{"compound": "K2Zr5Pt4Sn3Bi2Te2", "space_group": "I-4m2", "method": "r²SCAN+rVV10", "computed Eg [eV]": 0.00}
{"compound": "MoCd8Hg3AsTe8Se3", "space_group": "No. 1", "method": "HSE06", "computed Eg [eV]": 0.73}
{"compound": "Cu2MgSnSe4", "space_group": "I-42m", "method": "HSE06", "computed Eg [eV]": 0.98}
{"compound": "Bi2Be2SiO7", "space_group": "P-421m", "method": "HSE06", "computed Eg [eV]": 3.37}
{"compound": "Se3S", "space_group": "No. 5", "method": "HSE06", "computed Eg [eV]": 1.85}
{"compound": "beta-InSe", "method": "HSE06 with spin-orbit coupling", "computed Eg [eV]": 1.17, "measured": "band gap 1.34 eV (single crystal, 17 K, optical absorption edge)"}
{"compound": "CdSiN2", "space_group": "No. 33", "system": "start: HSE06", "method": "G₀W₀@HSE06 with spin-orbit coupling", "computed Eg [eV]": 3.41}
{"compound": "Ca7CuV4O12", "space_group": "P3m1", "method": "HSE06", "computed Eg [eV]": 1.95}
{"compound": "CdZnTe2", "space_group": "I-42d", "method": "HSE06", "computed Eg [eV]": 1.79}
{"compound": "Tl3LuIn2Se6", "space_group": "C2/m", "method": "r2SCAN", "computed Eg [eV]": 0.38}
{"compound": "W6OsTiBa16O40", "space_group": "No. 8", "method": "HSE06", "computed Eg [eV]": 1.88}
{"compound": "Ga23Si2As12P11", "space_group": "No. 156", "method": "HSE06", "computed Eg [eV]": 0.80}
{"compound": "HfS3", "space_group": "P21/m", "method": "DD-RSH-CAM with spin-orbit coupling", "computed Eg [eV]": 2.24, "measured": "optical gap 1.95 eV (ZrSe3 type, diffuse reflectance spectroscopy)"}
{"compound": "Ni7Ti2", "space_group": "No. 12", "method": "r2SCAN", "computed Eg [eV]": 0.00}
{"compound": "In2GaAlTe4", "space_group": "I-42m", "method": "HSE06", "computed Eg [eV]": 0.17}
{"compound": "LaNbO4", "space_group": "C2/c", "method": "HSE06", "computed Eg [eV]": 5.17, "measured": "LaNbO4 (monoclinic fergusonite, C2/c): band gap 4.35 eV (powder, UV-vis diffuse reflectance)"}
{"compound": "La2Sc5Zr3C2N8", "space_group": "Cm", "method": "r2SCAN", "computed Eg [eV]": 0.00}
{"compound": "LiAl2TaW2N6", "space_group": "Cmc21", "method": "DD-RSH-CAM with spin-orbit coupling", "computed Eg [eV]": 1.05}
{"compound": "PtZnMgO4", "space_group": "No. 74", "method": "HSE06", "computed Eg [eV]": 2.73}
{"compound": "MoWMg2N4", "space_group": "No. 187", "method": "HSE06", "computed Eg [eV]": 1.04}
{"compound": "CrC16S7F48", "space_group": "Cm", "method": "HSE06", "computed Eg [eV]": 3.84}
{"compound": "Ge6N7", "space_group": "P6/m", "method": "HSE06", "computed Eg [eV]": 2.95}
{"compound": "CdCu4Tm", "space_group": "No. 216", "method": "r2SCAN", "remark": "4f levels left out", "computed Eg [eV]": 0.00}
{"compound": "Cs2Rb2Ge4Ta2O15", "space_group": "No. 5", "method": "HSE06", "computed Eg [eV]": 4.97}